{"compound": "Ag2HgS2Se2Si", "space_group": "Fmm2, No. 42", "system": "substitutional As on the S site (As_S), 1 in 8", "method": "LDA", "remark": "doubtful: it includes the strain energy of another functional's geometry", "energy of substitution [eV]": 1.59}
{"compound": "Ga3O14SbSi2Sr3", "space_group": "P321, No. 150", "method": "PBEsol", "elastic stiffness constant C13 [GPa]": 77.22, "elastic stiffness constant C33 [GPa]": 201.8, "elastic stiffness constant C44 [GPa]": 50.43, "Poisson's ratio from the Hill-averaged bulk and shear moduli": 0.311}
{"compound": "CuSb5Ti10", "space_group": "C2, No. 5", "system": "neutral Ti vacancy defect (Vac_Ti) (15-fold site), 32-atom cell, from the pure elements", "method": "PBEsol", "defect formation enthalpy ΔHf [eV]": 1.92}
{"compound": "Ca2Ga4InPt3", "space_group": "C222, No. 21", "system": "substitutional Ge on the Ga site (Ge_Ga) (site 1 of 3), 1 in 12", "method": "HSE06", "mean density of states in a window of roughly ±0.4 eV centred on EF [states/eV per atom]": 0.378}
{"compound": "cubic perovskite potassium trifluoroferrate(II)", "method": "PBEsol", "mean density of states in a window of roughly ±0.4 eV centred on EF [states/eV per atom]": 0.640, "spin polarization ratio near the Fermi energy [%]": -99.98, "highest spin moment of any atom [μ_B]": 3.518, "observed": "ordered moment = 4.4 μB (perovskite, for Fe, neutron diffraction)"}
{"compound": "M-type GdTaO4", "space_group": "C2/c", "system": "(110) surface, 4.8 Å film", "method": "PBEsol+SOC", "surface energy per unit area [J m-2]": 1.06}
{"compound": "RhSe2O8", "space_group": "C2/m", "method": "r2SCAN+D3(BJ)", "total magnetic moment per atom [μ_B/atom]": 0.09}
{"compound": "TiS3 (titanium trisulphide)", "space_group": "P21/m, No. 11", "method": "TM", "theoretical maximum gap around the Fermi energy [eV]": 0.343, "theoretical energy gap between occupied and unoccupied states [eV]": 0.343, "observed": "optical gap = 1.07 eV (at an unstated temperature, from the photocurrent's spectrum, on interconnected ribbons)"}
{"compound": "Bi2GeSe5Sn (010) surface", "space_group": "Cm, No. 8", "system": "5.8 Å film", "method": "SCAN+rVV10", "remark": "doubtful: it includes the strain energy of another functional's geometry", "surface energy per unit area [J m-2]": 0.21}
{"compound": "Zr2Al3", "space_group": "Fdd2", "system": "(100) surface, 11.9 Å film", "method": "r2SCAN", "surface energy per unit area [J m-2]": 1.87}
{"compound": "Al5In2Sb7", "space_group": "I-4m2, No. 119", "system": "neutral Sb vacancy defect (Vac_Sb) (site 4 of 4), 28-atom cell, from the pure elements", "method": "SOGGA", "defect formation enthalpy ΔHf [eV]": 2.71}
{"compound": "laitakarite (Bi4Se3)", "system": "substitutional Ag on the Bi site (Ag_Bi) (3-fold site), 1 in 16", "method": "PET-OMAD-S+D3(BJ) (machine-learned potential)", "energy of substitution [eV]": 0.89}
{"compound": "BiCl5Hg4S2", "space_group": "P21, No. 4", "system": "substitutional Cd on the Hg site (Cd_Hg) (site 2 of 4), 1 in 8", "method": "r2SCAN", "energy of substitution [eV]": -1.05}
{"compound": "Cd2HgZnTe4", "space_group": "Amm2", "method": "r2SCAN", "V/N [A^3/atom]": 33.6}
{"compound": "Fe5Ni7", "space_group": "C2/m, No. 12", "method": "EAM (force field)", "GH [GPa]": 56.72, "VRH Young's modulus [GPa]": 150.7, "Poisson's ratio from the Hill-averaged bulk and shear moduli": 0.328, "polycrystalline P-wave velocity [km s⁻¹]": 5.104, "isotropic aggregate VS [km s⁻¹]": 2.580, "θD^el [K]": 384.8}
{"compound": "Cu2HgS3SeSn", "space_group": "Cm, No. 8", "method": "LAK", "remark": "doubtful: it includes the strain energy of another functional's geometry", "energy of mixing ΔE_mix (reference states: Cu2HgSnSe4 and Cu2HgSnS4, both in space group I-42m) [meV per atom]": 3.222}
{"compound": "NbPt3 (100) surface", "space_group": "Pmmn, No. 59", "system": "9.1 Å film", "method": "r2SCAN", "average nearest-neighbour interatomic distance [angstrom]": 2.690, "slab thickness between the outermost nuclei [angstrom]": 6.951, "shortest interatomic distance d_min [angstrom]": 2.631}
{"compound": "CaF6Mn", "space_group": "Fm-3m, No. 225", "method": "MS-B86bl", "highest spin moment of any atom [μ_B]": 2.711}
{"compound": "Ag2Ca3Zn (110) surface", "space_group": "P4/mmm, No. 123", "system": "10.2 Å film", "method": "MGGAC", "workfunction [eV]": 3.01}
{"compound": "Au2TaW5", "space_group": "P-4m2, No. 115", "method": "PET-OMAD-S (machine-learned potential)", "incompressibility [GPa]": 261}
{"compound": "KBiS2 (potassium bismuth disulfide)", "space_group": "P-3m1, No. 164", "system": "(10-10) slab, 7.0 Å film", "method": "TPSS", "electron affinity χ [eV]": 3.37}
{"compound": "CaCs2SSe3Zn2", "space_group": "Cm, No. 8", "method": "vdW-DF-C09", "V/N [A^3/atom]": 27.1}
{"compound": "F6SnSr", "space_group": "Fm-3m, No. 225", "method": "HSE06", "V/N [A^3/atom]": 21.1}
{"compound": "Ag2KRbTe2", "space_group": "P-3m1, No. 164", "method": "HSE12s", "theoretical smallest valence-to-conduction band gap at the same k-point [eV]": 1.379, "harmonic mean of the directional hole effective masses [m_e]": 0.220}